Calculated properties

| formula | symmetry | case | method | remark | result | experimental value |
|---|---|---|---|---|---|---|
| Ga2TeSe | P63mc | +1.6% biaxial strain in the (0001) plane | LDA | without LO-TO splitting | ω$_{max}$(Γ) 295 cm^-1 | - |
| Ni$_3$Ga | R$\bar{3}$m | - | GGA-PBEsol | - | magnetic moment 0.12 μ_B/atom | Ni3Ga (Pm-3m): saturation moment per atom 0.122 μB (doped with 1 at.% Fe; printed per Fe atom, magnetization) |
| Ce3Ni2B2N3 | I4/mmm | - | GGA-PBEsol | - | calculated energy gap 0.00 eV | - |
| LuMn2Sn2 | I4/mmm | -1.5% biaxial strain in the (100) plane | HISS | not the ground state | V/N 23.0 Å3/atom | - |
| ZnMgO$_2$ | C2/m | biaxially strained by +1.5% in the (001) plane | HSE | - | calculated energy gap 3.74 eV | ZnMgO2 (alloy, P63mc): band gap 4.5 eV (film) |
| Zr6FeGaSn | P-6 | -1% biaxial strain in the (0001) plane | r²SCAN | - | calculated energy gap 0.00 eV | - |
| Sr4ZnSi3 | Pmm2 | - | MACE-MPA-0 (machine-learned potential) | without LO-TO splitting | ω$_{max}$(Γ) 280 cm^-1 | - |
| Cd$_2$PbK$_2$Te$_4$ | C2/m | - | HSE | - | formation enthalpy -0.77 eV atom⁻¹ | - |
| Bi$_2$Ba$_4$S | I4/mmm | - | LDA | - | calculated lowest direct band-gap energy E$_{dir}$ 0.392 eV | - |
| NiLiBaF$_6$ | C2 | - | MACE-MPA-0 (machine-learned potential) | doubtful | B$_0$ 45 GPa | - |
| Rh3Al | Pmmn | on the lattice of Cu3Al | vdW-DF | - | calculated energy gap 0.00 eV | - |
| rhombohedral Zr4InGaC2 | R-3m, No. 166 | - | PET-MAD-S 1.6 (machine-learned potential) | - | G$_{VRH}$ 72.53 GPa; VRH Young's modulus 179.7 GPa; second-order elastic constant C$_{11}$ 247.9 GPa; second-order elastic constant C$_{12}$ 54.03 GPa; second-order elastic constant C$_{13}$ 51.34 GPa; second-order elastic constant C$_{33}$ 223.6 GPa | - |
| MnAgF3 | Pm-3m, cubic | on the lattice of AgZnF3 | LDA | - | magnetic moment 0.95 μ_B/atom | - |
| LaPtAlGe | Cmcm | +2% uniaxial strain along [010] | MACE-MPA-0 (machine-learned potential) | - | V/N 21.4 Å3/atom | - |
| MoRu8 | I4/mmm | - | MACE-MPA-0 (machine-learned potential) | - | B$_0$ 318 GPa | - |
| Zr$_8$C$_4$S | P$\bar{4}$m2 | - | SCAN | doubtful: it includes the strain energy of another functional's geometry | formation enthalpy -0.87 eV atom⁻¹ | - |
| PdErSb | F$\bar{4}$3m | - | MS-B86bl | - | magnetic moment 0.96 μ_B/atom | - |
| NpPt2 | Fd-3m | - | PET-OMat-S (machine-learned potential) | - | B$_0$ 153 GPa | - |
| Zn$_2$PbCs$_2$S$_4$ | C2/m | biaxially strained by +1.6% in the (001) plane | HSE | - | strong optical absorption onset E$_{onset}$ at 10 μm⁻¹ 3.703 eV; reflectivity at 589 nm 17.15 %; optical constant n at 589 nm 2.414; absorption index k at 589 nm 0.000; optical constant n at 193 nm 1.791; absorption index k at 193 nm 1.410 | - |
| NiTi$_3$S$_6$ | R$\bar{3}$ | biaxially strained by +1.6% in the (0001) plane | rSCAN | - | calculated energy gap 0.00 eV | unstrained Ni0.3333TiS2 (alloy): band gap 0 eV (a metal, no gap) |
| CoFe$_7$ | Pmmm | - | LDA | doubtful: it includes the strain energy of another functional's geometry | formation enthalpy 0.09 eV atom⁻¹ | - |
| ZrMgTe$_2$ | P6$_3$/mmc | - | r²SCAN | - | m$_e$* 0.64 m_0 | - |
| Pt$_5$ScSb | P4/mmm | at p = 3 GPa | GGA-PBEsol | - | DOS near E$_F$ (about ±0.2 eV) 0.156 states/eV per atom | - |
| CrSrO$_2$ | P4/mmm | at the lattice parameters of SrCuO$_2$ | v2-sregTM | - | magnetic moment 0.75 μ_B/atom | - |